MnSc₄Se₇ (space group Cm)
functional: r²SCAN
bulk modulus: 72 GPa

YAlC (space group P4/nmm), no spin
functional: rev-vdW-DF2
theoretical electronic band gap: 0.0 eV

Hf2GeAs3 (space group P-4m2)
functional: r²SCAN
square root of the Fermi-surface average of v_F²: 6.06 10⁵ m/s
a-axis plasma frequency: 4.68 eV
Drude plasma frequency for E ∥ b: 4.68 eV
ω_p,c: 2.16 eV

rock-salt ScSb (space group Fm-3m)
functional: r²SCAN+rVV10
ΔE_f: -1.1 eV per atom
measured: formation enthalpy = -1.161 eV/atom (298 K, direct synthesis calorimetry)

CaBi₄O₉ (space group P2/c)
functional: DD-r²SCANH with spin-orbit coupling
smallest vertical gap relative to the band gap E_g, both from DD-r2SCANH: 0.21 eV

A15 Mo₃Ge (space group Pm3̄n)
functional: r²SCAN, from the optical spectrum
conduction-electron plasma energy: 5.81 eV

CoNb₃Se₆ (space group P6₃22)
functional: r²SCAN
net magnetization: 0.0 μB per atom

Sn6S5 (space group C2/m), (11-1) surface
functional: r²SCAN+rVV10
surface energy σ: 0.2 J/m2

ZrNb₃C₄ (space group I4/mmm)
functional: r²SCAN
bulk modulus: 291 GPa

AlGeO₃ (space group P3̄1m), temperature: 300, mass of: O, mass: 300.0
functional: Boltzmann equation in the hybrid HSE06, with O's mass set to 300
direction-averaged lattice thermal conductivity κ_lat at 300 K from the HSE06 phonon BTE with one element's atomic mass altered: 17.38 W/m·K
κ_L along the highest-κ_L direction with one element's mass modified (BTE, HSE06, 300 K): 19.36 W/m·K
smallest eigenvalue of κ_lat (HSE06, phonon BTE, T = 300 K, one element's mass altered): 13.42 W/m·K
κ_L,max/κ_L,min at 300 K (HSE06 phonon BTE, mass of one element altered): 1.44
average isotopically pure lattice thermal conductivity at 300 K (BTE, HSE06, atomic mass of one element changed): 17.52 W/m·K
average phonon linewidth-to-frequency ratio at 300 K from the HSE06 Boltzmann transport equation with the mass of one element altered: 1.00 %

Mn₂VGe (space group Fm3̄m)
functional: r²SCAN
density: 6.95 g/cm3
formation energy with respect to competing phases: 1 meV per atom
E_coh: 3.99 eV per atom
electronic DOS g(E_F): 0.24 per eV per atom

Pd₅TlP (space group P4/mmm), (111) facet
functional: r²SCAN
surface energy σ: 1.3 J/m2